SnSSe, sheet, +1% biaxial strain in its plane; HSE06@PBE; theoretical energy band gap 1.58 eV
Zr4Cr2C3N3 in P4mm, spins alternating (100) planes; LDA; theoretical energy band gap 0.00 eV
orthorhombic CsKCl₂ in Cmcm; SCAN; theoretical energy band gap 5.22 eV
cubic Na₃SbO₃ in I-43m, at 9 GPa; HSE06@PBE; theoretical energy band gap 4.08 eV
RuAl3 in P42/mnm, on the lattice of RuIn3; HSE06@PBE; theoretical energy band gap 0.83 eV
In4TeSe2S in P3m1; PBE+D3(BJ); theoretical energy band gap 0.15 eV
orthorhombic Pb₂SeTe in Pmc2₁; PBEsol; theoretical energy band gap 0.37 eV [lab value: PbSe0.5Te0.5 (alloy, Fm-3m): band gap = 0.3 eV (300 K, optical gap)]
rhombohedral CdZnSe₂ in R3m; HSE06+D3(BJ); theoretical energy band gap 1.60 eV [lab value: CdZnSe2 (alloy, F-43m): band gap = 2.1 eV (experimental value quoted from Adachi's 2009 compilation)]
rhombohedral Mg₂GeHgO₄ in R3m; HSEsol; theoretical energy band gap 0.00 eV
trigonal MgZn₃S₄ in P3m1; PBEsol; theoretical energy band gap 2.23 eV [lab value: Zn0.75Mg0.25S (alloy, P63mc): band gap = 3.95 eV (film, 300 K, optical transmission)]
cubic SnGe₅N₈ in F-43m, +0.8% uniaxial strain along [001]; HSE06@PBE; theoretical energy band gap 2.45 eV
orthorhombic InGaAs₂ in Aem2, -1.5% uniaxial strain along [001]; mBJ; theoretical energy band gap 0.92 eV [lab value: unstrained Ga0.5In0.5As (alloy, F-43m): band gap = 0.81 eV]
trigonal YScInN₃ in P3m1; GW (G0W0@PBE); theoretical energy band gap 1.98 eV
hexagonal Ta₂NbN₃ in P-62m, at 4 GPa; PBE; theoretical energy band gap 0.00 eV
tetragonal BaSrHf₂O₆ in I4/mmm; PBE0@PBE; theoretical energy band gap 6.03 eV
MgBr₂, two-dimensional structure; PBE+D3(BJ); theoretical energy band gap 4.51 eV
trigonal W₂SSeTe₂ in P3m1, +1.5% biaxial strain in the (0001) plane; GW (G0W0@PBE); theoretical energy band gap 0.72 eV
orthorhombic Ta₂O₅ in Cmmm, +1.5% biaxial strain in the (001) plane; AM05; theoretical energy band gap 2.07 eV [lab value: unstrained Ta2O5 (phase not stated): band gap = 4.2 eV (300 K)]
orthorhombic AgCuS in Cmcm; LDA (remark: doubtful: the gap is so narrow that the bands may be crossed or inverted); theoretical energy band gap 0.09 eV [lab value: AgCuS (room-temperature orthorhombic (beta), Cmc21): band gap = 1.25 eV (powder, 300 K, diffuse reflectance)]
orthorhombic WVC₂ in Pmm2, -1.5% biaxial strain in the (100) plane; revPBE; theoretical energy band gap 0.00 eV
Sb, two-dimensional structure, +1% biaxial strain in its plane; PBEsol; theoretical energy band gap 0.00 eV
trigonal LaYO₃ in P3m1, at 7.5 GPa; GW (G0W0@PBE); theoretical energy band gap 5.88 eV
monoclinic WMoO₄ in Cm; PBE0@PBE; theoretical energy band gap 2.22 eV
MgHgI4 in P-4m2, +0.75% biaxial strain in the (001) plane; GW (G0W0@LDA); theoretical energy band gap 2.89 eV
tetragonal In₂AlSbAs₂ in I-4m2; PBE+D3(BJ); theoretical energy band gap 0.00 eV
SbAsSe2Te, sheet; PBEsol; theoretical energy band gap 0.58 eV
hexagonal Zn₂PH in P-6m2, at 6 GPa; TPSS; theoretical energy band gap 0.00 eV
rhombohedral GaAlO₃ in R32; HSE06@PBE; theoretical energy band gap 5.86 eV [lab value: GaAlO3 (alloy, R-3c): band gap = 6.45 eV (film, XPS energy-loss onset)]
WMoS4 in P-6m2, -1% biaxial strain in the (0001) plane; HSE06; theoretical energy band gap 1.38 eV [lab value: unstrained WMoS4 (alloy, P63/mmc): band gap = 1.4 eV (photoluminescence at ambient conditions)]
rhombohedral Li₂TaNbO₆ in R3; RPBE; theoretical energy band gap 4.13 eV
BiSb₃Se₂Te₄, two-dimensional structure, +1.6% uniaxial strain in its plane, at right angles to a shortest lattice vector, other dimensions held; HSE06; theoretical energy band gap 0.94 eV
trigonal W₂SeTe₃ in P-3m1, at 4 GPa; HSE06@PBE (remark: doubtful: the step to a band edge, which was taken from another method's bands, may not hold here); theoretical energy band gap 0.73 eV